First-principles data

compound & space group & system & functional & remark & result & experiment \\
\hline
Zr3GeO8 & P2/m & on the lattice of Sn3GeO8 & HSE06 & - & calculated VBM–CBM gap 4.04 eV & - \\
ordered Sn$_{0.5}$Ge$_{0.5}$Se & - & nanosheet & PET-OMAD-S (machine-learned potential) & without LO-TO splitting & highest-frequency Γ mode without LO–TO splitting 213 cm^-1 & - \\
ordered HgSe$_{0.5}$Te$_{0.5}$ & #156 & - & PBE & doubtful & volume 33.8 Å³ per atom & - \\
GeSb$_2$S$_4$ & #119 & - & LDA & - & heat of formation -0.29 eV atom⁻¹ & - \\
TaScO$_4$ & #36 & (001) plane strained biaxially by +2% & SevenNet-l3i5 (machine-learned potential) & - & strain energy E$_s$ 9.652 meV/atom; average in-plane normal stress (+ tensile, − compressive) 5.823 GPa & - \\
cubic SrRuO3 & Pm-3m & - & r2SCAN & - & DOS near E$_F$ (about ±0.2 eV) 0.231 states/eV per atom; spin polarisation of the electronic states near the Fermi level -64.90 %; highest spin moment of any atom 1.438 μ_B & SrRuO3 (Pnma): ordered moment = 1.4 μB (for Ru, neutron powder diffraction) \\
Au$_3$Pd$_2$Ir & #12 & (100) plane strained biaxially by -2.4% & BLYP & - & calculated VBM–CBM gap 0.00 eV & - \\
cubic BaTiO3 & Pm-3m & +1% uniaxial strain along [001] & MACE-MPA-0 (machine-learned potential) & - & volume 13.2 Å³ per atom & unstrained BaTiO3 (Pm-3m): volume = 13.14 Å³/atom (298 K, diffraction) \\
LiGeH3O3 & Pna2_1 & - & r²SCAN+D3(BJ) & doubtful: it includes the strain energy of another functional's geometry & heat of formation -1.16 eV atom⁻¹ & - \\
InAl2P3 & P3m1 & on the lattice of InAl2As3 & PET-MAD-S 1.6 (machine-learned potential) & - & G$_H$ 38.01 GPa; isotropic Young's modulus in the Voigt–Reuss–Hill (VRH) scheme 90.90 GPa; C$_{11}$ 105.6 GPa; C$_{12}$ 25.47 GPa; C$_{13}$ 17.66 GPa; C$_{33}$ 115.4 GPa & - \\
TiSnZr$_2$O$_8$ & #121 & - & r2SCAN & - & conduction-band effective mass 1.39 mₑ & - \\
PtKS$_6$I & #162 & - & PBE & doubtful: it includes the strain energy of another functional's geometry & heat of formation 0.11 eV atom⁻¹ & - \\
BiInCu$_6$ & #25 & - & PBE & doubtful & distance from copper to the furthest atom in its first coordination sphere 3.253 Å & - \\
AlGaAsP & Pmm2 & -2.4% biaxial strain in the (010) plane & r²SCAN+rVV10 & - & conduction-band effective mass 0.34 mₑ & - \\
GaLaGe & #109 & - & PBEsol & - & lowest Γ-point phonon frequency excluding acoustic modes (imaginary reported as negative) -37.73 cm^-1 & - \\
Sr2ZrTiO6 & P4/mbm & - & PBE & - & calculated density 5.195 g/cm3; average nearest-neighbour interatomic distance 2.133 Å; cell length a 5.678 Å; c-axis length 8.135 Å & - \\
Al$_4$NiCo$_2$Mn & #65 & - & SevenNet-l3i5 (machine-learned potential) & - & heat of formation -0.58 eV atom⁻¹ & - \\
Ag$_3$Ni$_2$Sr & #191 & (0001) plane strained biaxially by -1% & PBEsol & - & calculated VBM–CBM gap 0.00 eV & - \\
TaRuSr$_2$O$_6$ & #123 & - & PBE & doubtful: it includes the strain energy of another functional's geometry & heat of formation -2.41 eV atom⁻¹ & - \\
Zn$_4$Mn & #229 & - & PBE & not the ground state & highest spin moment of any atom 2.807 μ_B & - \\
ordered GaSb$_{0.25}$As$_{0.75}$ & #215 & - & PBE & doubtful; without LO-TO splitting & highest-frequency Γ mode without LO–TO splitting 226 cm^-1 & - \\
Sn$_2$ZrHfS$_8$ & #156 & (0001) plane strained biaxially by +1.6% & PBE+D3(BJ) & - & conduction-band effective mass 0.65 mₑ & - \\
AlAu & #221 & - & revPBE+D3(BJ) & - & DOS near E$_F$ (about ±0.2 eV) 0.336 states/eV per atom; mean magnitude of the group velocity on the Fermi surface 10.43 10⁵ m/s; total-energy difference E − E_P21/m 108.8 meV/atom & - \\
stannite Cu2HgGeS4 & I-42m & +0.75% uniaxial strain along [110] & SevenNet-0+D3(BJ) (machine-learned potential) & - & strain energy E$_s$ 0.208 meV/atom; applied uniaxial stress (σ > 0 for tension) 0.455 GPa & - \\